vdW-DF-cx gives defect chalcopyrite In2CdTe4 a volume per atom of 34.7 Å³ per atom. When it is measured, the volume is 34.10 Å³/atom (diffraction).
B3LYP gives zincblende GaAs a volume per atom of 23.9 Å³ per atom. In the lab, it shows a volume of 22.59 Å³/atom (diffraction).